* Zr-Ir compound Zr5Ir [Cmmm, No. 65], using the Nb5Ir cell parameters: WC theoretical VBM–CBM gap 0.00 eV
* TlPS3 [Immm, No. 71]: r2SCAN meta-GGA minimum optical phonon frequency ω_min at the Γ point (imaginary modes negative) 20.24 cm⁻¹, mean clamped-ion dielectric constant 5.350, long-wavelength refractive index n_∞ averaged over polarisation directions 2.313
* Ca-Mg-Bi compound CaMg5Bi4 [P-3m1, No. 164]: r2SCAN meta-GGA minimum optical phonon frequency ω_min at the Γ point (imaginary modes negative) 33.68 cm⁻¹, average lattice thermal conductivity at 300 K 1.331 W/(m·K), phonon thermal conductivity perpendicular to the c-axis at 300 K 1.278 W/(m·K), κ_L,c(300 K) 1.437 W/(m·K), isotopically pure lattice thermal conductivity κ_pure at 300 K, averaged over x, y and z 1.340 W/(m·K)
* GaAl4N2Sb3 [I-4m2, No. 119]: r2SCAN meta-GGA minimum optical phonon frequency ω_min at the Γ point (imaginary modes negative) 42.34 cm⁻¹
* Ga2AlP2As [Cm, No. 8]: DFT (PBEsol) mean atomic volume 21.0 Å3/atom
* potassium silver thorium sulfide (K2Ag2ThS4) [C2/m, No. 12]: HSE06 hybrid DFT theoretical VBM–CBM gap 2.39 eV
* zinc oxide (ZnO) [P3m1, No. 156], -2.4% (0001) biaxial strain: HSE06 hybrid DFT (remark: without LO-TO splitting) highest phonon wavenumber at q = 0 (without LO–TO splitting) 596 cm⁻¹; vs experiment: ZnO (P63mc): highest zone-centre phonon = 552 cm⁻¹ (the silent B1 mode, at 10 K, by inelastic neutron scattering, on a single crystal)
* rock-salt InN [Fm-3m], +3% uniaxial strain along [110]: SevenNet-l3i5 (machine-learned potential) total energy per atom referenced to zero strain 7.490 meV/atom, tension-positive uniaxial stress 6.012 GPa
* GdSc5TeO12 [P1]: r2SCAN meta-GGA B_0 169 GPa
* InAlPSb [P-4m2]: SG4 mean atomic volume 26.8 Å3/atom
* LaPt2Al [R-3m]: DFT (PBEsol) minimum optical phonon frequency ω_min at the Γ point (imaginary modes negative) 92.52 cm⁻¹
* BaCrF6 [R-3m], -1% biaxial strain in the (0001) plane: DFT (PBEsol) net magnetization 0.25 μB per atom
* scandium copper aluminum oxide (ScCu2AlO4) [P-3m1, No. 164]: DFT (PBEsol) (remark: doubtful) average lattice thermal conductivity at 300 K 14.02 W/(m·K), κ_L,c(300 K) 19.49 W/(m·K), isotopically pure lattice thermal conductivity κ_pure at 300 K, averaged over x, y and z 14.17 W/(m·K)
* TiSe2I2 [C2/m, No. 12], using the ZrSe2I2 cell parameters: r2SCAN+D3(BJ) minimum optical phonon frequency ω_min at the Γ point (imaginary modes negative) 45.35 cm⁻¹
* potassium scandium niobium oxide (KSc2NbO6) [C2/m, No. 12]: r2SCAN meta-GGA (remark: doubtful) effective mass of electrons 1.57 mₑ
* magnesium nickel oxide (MgNi2O3) [C2/m, No. 12]: r2SCAN meta-GGA (remark: doubtful) reciprocal of the direction-averaged inverse hole effective mass 2.339 mₑ
* LaAuS2 [P21/m]: HSE06 hybrid DFT theoretical minimum vertical band gap 2.275 eV
* Ti4IrCu3 [P4mm]: DFT-LDA formation energy per atom -0.27 eV/atom
* magnesium zinc oxide (Mg3Zn2O5) [R-3m, No. 166]: r2SCAN meta-GGA average lattice thermal conductivity at 300 K 10.87 W/(m·K), phonon thermal conductivity perpendicular to the c-axis at 300 K 12.75 W/(m·K), κ_L,c(300 K) 7.102 W/(m·K), isotopically pure lattice thermal conductivity κ_pure at 300 K, averaged over x, y and z 11.20 W/(m·K)
* K2TeO4 [I4/mmm, No. 139]: HSE06 hybrid DFT mean atomic volume 14.9 Å3/atom; vs experiment: K2TeO4 (Pnma): volume = 18.52 Å³/atom (diffraction)
* Be2Ge2PBiAs2 [C2, No. 5]: r2SCAN+D3(BJ) reciprocal of the direction-averaged inverse hole effective mass 0.155 mₑ, mixing energy relative to Be2Ge2PAs3 and Be2Ge2PBi3 in the C2 structure 23.66 meV/atom
* Pt3S4Se2 [P3m1, No. 156]: MGGAC theoretical VBM–CBM gap 0.69 eV
* barium tin sulfide (BaSnS3) [R-3c, No. 167]: HSE06 hybrid DFT mean atomic volume 25.1 Å3/atom
* CuTaO3 [R-3]: DFT (PBEsol) (remark: doubtful: the cell is unstable against strain in DFT) elastic stiffness coefficient c11 220.7 GPa, elastic stiffness coefficient c12 135.7 GPa, elastic stiffness coefficient c13 46.69 GPa, elastic stiffness coefficient c33 105.1 GPa, elastic stiffness coefficient c44 -10.26 GPa